Computed values

Ga6AlN7 (C2/m) by SevenNet-0 (machine-learned potential) => atomic volume 10 Å³/atom
WMo2S6 (Cm), [010] axis strained uniaxially by -1.5% by PBE+D3(BJ) => atomic volume 17 Å³/atom
CaPtF6 (R-3) by PET-OMAD-S (machine-learned potential) => atomic volume 15 Å³/atom [measured: volume = 14.64 Å³/atom (diffraction)]
3C-SiC (F-43m) by PBE+D3(BJ) => atomic volume 10 Å³/atom [measured: volume = 10.35 Å³/atom (diffraction)]
Li2TiGeO5 (P4/nmm) by PBEsol => atomic volume 11 Å³/atom
RuAl2 (I4/mmm), at 15 GPa by TPSS => atomic volume 13 Å³/atom
In2AlPSb2 (I-4m2) by PET-OMAD-S (machine-learned potential) => atomic volume 29 Å³/atom
cubic CsSnI3 (Pm-3m), -1.6% biaxial strain in the (111) plane by PET-MAD-S 1.6 (machine-learned potential) => atomic volume 47 Å³/atom [measured: unstrained CsSnI3 (Pnma): volume = 43.59 Å³/atom (300 K, diffraction)]
B2 CuZn by PBEsol => atomic volume 12 Å³/atom [measured: volume = 12.77 Å³/atom (diffraction)]
AuCr2FeO4 (C2/m) by MACE-MPA-0 (machine-learned potential) => atomic volume 12 Å³/atom
HfRhSiP (P4/nmm) by PBEsol => atomic volume 15 Å³/atom
HfAlC2 (R-3m), +2% biaxial strain in the (0001) plane by MACE-MPA-0 (machine-learned potential) => atomic volume 12 Å³/atom
ordered Ge0.75Si0.25 (R3m), (11-20) in-plane biaxial strain of +1.2% by PBE => atomic volume 23 Å³/atom
AgCu2Ge (Pm) by r2SCAN => atomic volume 14 Å³/atom
CaMgB8 (Pmn21), (001) in-plane biaxial strain of -1% by PET-OMat-S (machine-learned potential) => atomic volume 9 Å³/atom
TiTa2W3 (P2/m) by PBEsol => atomic volume 16 Å³/atom